| Compound | Space group | System | Theory | Remark | Result | expt. |
|---|---|---|---|---|---|---|
| ordered Sn₀.₁₂₅Ge₀.₈₇₅ | No. 25 | -1.6% (001) biaxial strain | rev-vdW-DF2 | - | calculated band gap 0.0 eV | Sn0.125Ge0.875 (alloy, Fd-3m): band gap 0.49 eV (film, 4 K, photoluminescence peak) |
| ordered InSe₀.₇₅S₀.₂₅ | No. 156 | +0.5% [11̄00] uniaxial strain | PBE+D3(BJ) | - | lattice constant a 4.001 Å; lattice constant c 16.40 Å; density 5.339 g/cm³; mean distance to the nearest neighbour 2.625 Å; shortest distance from S to its first shell of neighbours 2.559 Å; longest distance from S to its first shell of neighbours 2.562 Å | - |
| AlB₅N₆ | No. 38 | at 1.5 GPa | LAK | - | electron effective mass 0.60 m_e | - |
| SnTiSi₂O₈ | No. 119 | - | DFT (PBEsol) | - | bulk modulus 221 GPa | - |
| Cs₃CoBr₅ | No. 140 | antiferromagnetic order between adjacent (101) planes | DFT (PBEsol) | - | volume 37 Å³/atom | Cs3CoBr5 (I4/mcm): volume 37.39 Å³/atom (diffraction) |
| MgLa2Ni2 | P4/mbm | +1% biaxial strain in the (001) plane | DFT (PBEsol) | - | strain normal to the (001) plane -1.160 % | - |
| TiVSiGe | No. 25 | +3.6% (001) biaxial strain | DFT (PBE) | - | lattice constant a 3.355 Å; lattice constant b 8.155 Å; density 5.420 g/cm³; mean distance to the nearest neighbour 2.651 Å; shortest distance from Ge to its first shell of neighbours 2.643 Å; longest distance from Ge to its first shell of neighbours 2.817 Å | - |
| cubic V₃Si | - | - | r2SCAN meta-GGA | - | density of states within about 0.2 eV of the Fermi level 1.442 states/eV per atom | - |
| cubic TaC | - | -3% (001) biaxial strain | r²SCAN+rVV10 | - | lowest optical phonon at the zone centre (negative if imaginary) 495.0 cm⁻¹ | - |
| PbCd₅Se₆ | No. 156 | - | revPBE | doubtful | hole mass (harmonic mean over directions) 2.724 m_e | - |
| ZrPtS₄ | No. 12 | - | rVV10 | - | formation energy -1.0 eV/atom | - |
| TiO₂ | No. 137 | in the unit cell of HfO₂ | DFT (PBEsol) | without LO-TO splitting | highest zone-center phonon 577 cm-1 | unstrained TiO2 (rutile, P42/mnm): highest zone-centre phonon 826 cm⁻¹ (B2g, highest Raman-active mode) |